Computed values

Within PET-OMat-S+D3(BJ) (machine-learned potential), MgB2Cl8 (P-3m1) is found to have a lowest Γ-point phonon frequency excluding acoustic modes (imaginary reported as negative) of -67.76 cm^-1.
Within r2SCAN, diniobium pentoxide (Nb$_{2}$O$_{5}$) (#10) is found to have a cell volume per atom of 13.8 Å³/atom. Experimentally, Nb2O5 (C2/c) has a volume of 11.91 Å³/atom (diffraction).
Within PBEsol, Ba2PCl (R-3m) (-0.8% uniaxial strain along [11-20]) (remark: doubtful) is found to have a relative permittivity ε$_{r}$ (electronic contribution, averaged over directions) of 5.923 and a mean long-wavelength refractive index of 2.434.
Within MACE-MPA-0 (machine-learned potential), hcp elemental magnesium (#194) (P = 8 GPa) is found to have a lowest Γ-point phonon frequency excluding acoustic modes (imaginary reported as negative) of 139.3 cm^-1.
Fe$_{3}$Pd (#12) was studied in EAM (force field), where its lowest Γ-point phonon frequency excluding acoustic modes (imaginary reported as negative) equals 80.36 cm^-1.
Within WC, LaYAl2O6 (P4/mmm) is found to have a calculated lowest direct band-gap energy E$_{dir}$ of 3.188 eV.
Within PBEsol, Nb$_{3}$Se$_{4}$ (#176) is found to have an elastic tensor component C$_{33}$ of 178.3 GPa, an elastic tensor component C$_{44}$ of 68.66 GPa, a Poisson's ratio (Voigt–Reuss–Hill average) of 0.253, a polycrystalline longitudinal sound velocity of 4.781 km/s, an aggregate shear-wave velocity V$_{S}$ of 2.749 km/s and a Debye characteristic temperature from elastic data of 328.5 K.
gallium monosulfide (GaS) (#186) was studied in PBE+D3(BJ) (remark: without LO-TO splitting), where its ω$_{max}$(Γ) equals 358 cm^-1. Experiment gives GaS (layered hexagonal, P63/mmc) a highest zone-centre phonon of 359 cm⁻¹ (Raman spectroscopy).
fluorite calcium difluoride was studied in PBE (remark: without LO-TO splitting), where its ω$_{max}$(Γ) equals 306 cm^-1. When CaF2 (Fm-3m) is measured, the highest zone-centre phonon is 323 cm⁻¹ (fluorite, single crystal, 300 K, Raman spectroscopy).
tetragonal barium metatitanate (#99) (uniaxial strain ∥ [001]: -3%) was studied in PBE, where its E(ε) − E(0) equals 2.657 meV per atom and its uniaxial stress (tension positive) equals -2.075 GPa.
Within PBEsol, InB$_{2}$N$_{3}$ (#36) is found to have an E$_{form}$ of -0.41 eV atom⁻¹.
Within LAK, TiV2NbSi8 (Pmm2) is found to have a D(E) averaged from about 0.4 eV below to about 0.4 eV above E$_{F}$ of 0.438 states/eV per atom.
GeSiO$_{4}$ (#109) (+1% equibiaxial strain in (001)) was studied in PBE+D3(BJ), where its cell volume per atom equals 8.9 Å³/atom.
A sheet of ZrTe5 (+0.8% biaxial strain in its plane) was studied in r2SCAN, where its average nearest-neighbor distance equals 2.892 Å, its thickness t measured between outermost atomic centres equals 5.417 Å, its distance from zirconium to the closest atom in its first coordination shell equals 2.982 Å and its distance from Zr to its farthest first-shell neighbor equals 3.013 Å.
Within PBEsol, AgTaO3 (Pm-3m) (-3% biaxial strain in the (001) plane) is found to have a density ρ of 9.463 g/cm³, an average nearest-neighbor distance of 2.095 Å, a distance from silver to the closest atom in its first coordination shell of 2.713 Å, a distance from Ag to its farthest first-shell neighbor of 2.777 Å and a strain along the (001) plane normal of 1.545 %. Experimentally, unstrained AgTaO3 (perovskite type) has a density of 9.244 g/cm³ (X-ray cell volume).
Within PBEsol, LaInSc$_{2}$O$_{6}$ (#146) is found to have an electron effective mass of 0.55 m0.